Calculated properties

crystal, space group, case, method, remark, result, experiment
Ag2Hf2O5, P4/mmm, -, MACE-MPA-0 (machine-learned potential), -, enthalpy of formation -2.29 eV/atom, -
Ga5AlAs6, C222, -, PET-OMat-S (machine-learned potential), without LO-TO splitting, highest-frequency Γ mode without LO–TO splitting 345 cm-1, -
Sn2S3Se, Imm2, uniaxial strain ∥ [100]: -1.2%, GLLB-SC, doubtful, harmonic average of the effective mass of holes over crystal directions 0.571 mₑ, -
Mn2SbPb, P-6m2, +1% biaxial strain parallel to (0001), PBEsol, -, density of states within about 0.2 eV of the Fermi energy 0.523 states/eV per atom; average vF 5.019 10⁵ m/s; spin polarization P close to the Fermi level -8.38 %; highest spin magnetic moment among all atomic sites 3.520 Bohr magnetons, -
Ba2Sc2MnO6, I4/mmm, -, PET-OMat-S (machine-learned potential), -, lowest q = 0 optical phonon frequency ν_opt (minus sign if imaginary) -221.2 cm-1, -
TiSnSe, P3m1, lattice fixed to that of TiSnS, PBEsol, -, avg. NN distance rNN 2.597 angstrom; mean Se-site bond distance (CN = 3) 2.468 angstrom, -
Zn3Sb2, Pn-3m, -, r2SCAN, -, density 5.895 g/cm³; avg. NN distance rNN 2.719 angstrom; a 6.280 angstrom; mean Zn-site bond distance (CN = 4) 2.719 angstrom, Zn3Sb2 (orthorhombic): density = 6.33 g/cm³
Ga2InN3, P63mc, -, HSE06, -, computed minimum direct band gap 1.559 eV, -
Mg2Mn4S5Se, P3m1, -, PBE, -, harmonic average of the effective mass of holes over crystal directions 0.556 mₑ; highest spin magnetic moment among all atomic sites 4.385 Bohr magnetons, -
rutile-type RuO2, -, uniaxial strain ∥ [001]: +1%, optB88-vdW, without LO-TO splitting, highest-frequency Γ mode without LO–TO splitting 699 cm-1, "unstrained RuO2 (rutile, P42/mnm): highest zone-centre phonon = 715 cm⁻¹ (B2g, highest of Raman-active modes only, Raman scattering)"
Pt2PdNiGe4, Pm, P = 3 GPa, PBE, -, a 5.657 angstrom; unit-cell parameter b 3.633 angstrom; unit-cell parameter c 6.110 angstrom; density 11.19 g/cm³; avg. NN distance rNN 2.456 angstrom; distance from germanium to the closest atom in its first coordination shell 2.427 angstrom, -
La3Y3TaNbSe14, P1, -, PBEsol, doubtful, harmonic average of the effective mass of holes over crystal directions 0.464 mₑ, -
Au2CuInSn4, Pmn21, P = 1.5 GPa, PBEsol, -, maximum distance from Sn to its first-shell neighbors 3.490 angstrom; relative change in volume ΔV/V0 -1.969 %, -
AuAg9In2, Cmmm, P = 6 GPa, r2SCAN, -, computed band gap Eg 0.00 eV, -
MnPtPdNi, Pmmm, -, PET-OMat-S (machine-learned potential), without LO-TO splitting, highest-frequency Γ mode without LO–TO splitting 233 cm-1, -
InGaAlN3, P3m1, +1.5% biaxial strain in the (0001) plane, HSE06@PBE, -, computed minimum direct band gap 1.894 eV, -
Zn2NCl, P3m1, -1% biaxial strain parallel to (0001), LDA, -, cell volume per atom 15.4 Å3/atom, -
Hf2ZrTi2N5, Imm2, "+3% biaxial strain in the (001) plane, other dimensions held", revTPSS, -, density of states within about 0.2 eV of the Fermi energy 0.382 states/eV per atom, -
Al2Cu, I4/mmm, uniaxial strain ∥ [100]: -1%, EAM (force field), -, cell volume per atom 13.4 Å3/atom, unstrained Al2Cu (I4/mcm): volume = 14.96 Å³/atom (diffraction)
Sc2Ti2O7, C2/m, "+1.5% biaxial strain in the (010) plane, other dimensions held", r2SCAN, doubtful, harmonic average of the effective mass of holes over crystal directions 1.620 mₑ, -
InVSe4, Pmn21, -, PBE+D3(BJ), -, maximum distance from V to its first-shell neighbors 2.548 angstrom, -
InLiO, P-42m, -, r2SCAN, doubtful: it includes the strain energy of another functional's geometry, enthalpy of formation -1.03 eV/atom, -
Mg2AsI, R3m, -, PBE+D3(BJ), -, effective mass of electrons 0.16 mₑ, -
Co3Ni4Cu, P4mm, uniaxial strain ∥ [100]: +1%, EAM (force field), -, cell volume per atom 11.1 Å3/atom, -
SrLaGaO4, I4mm, -1.5% biaxial strain parallel to (100), GW (G₀W₀@PBE), -, computed band gap Eg 5.20 eV, -
β-V2N, -, +1% axial strain along [11-20] at fixed cross-section, PBEsol, -, avg. NN distance rNN 1.982 angstrom; distance from nitrogen to the closest atom in its first coordination shell 1.981 angstrom; maximum distance from N to its first-shell neighbors 1.989 angstrom, -
YAlO3, I4/mcm, -, r2SCAN, -, cell volume per atom 10.0 Å3/atom, YAlO3 (P63/mmc): volume = 12.34 Å³/atom (diffraction)
CsFeCrF6, Imma, -, r2SCAN, -, magnetic moment 0.00 μB per atom, -
Si5C3, Cm, +0.75% [001]/[010] shear strain, r2SCAN, -, density of states within about 0.2 eV of the Fermi energy 0.100 states/eV per atom; energy relative to the unstrained structure 0.302 meV atom⁻¹; stress in shear 1.020 GPa, -
MnFeCo2Ni4, Pmm2, "+2% uniaxial strain along [100], other dimensions held", r2SCAN, -, magnetic moment 1.62 μB per atom, -
Bi2ScLuO6, P3m1, -, LDA, -, harmonic average of the effective mass of holes over crystal directions 0.500 mₑ, -
Cd2GaTaP4, Pmm2, -, PBEsol, -, Hill-averaged shear modulus GH 17.77 GPa; Hill Young's modulus EH 49.27 GPa; Voigt-Reuss-Hill Poisson ratio ν_VRH 0.386; longitudinal acoustic velocity (polycrystalline average) 4.201 km s⁻¹; vt (polycrystal) 1.811 km s⁻¹; θD from elastic constants 214.3 K, -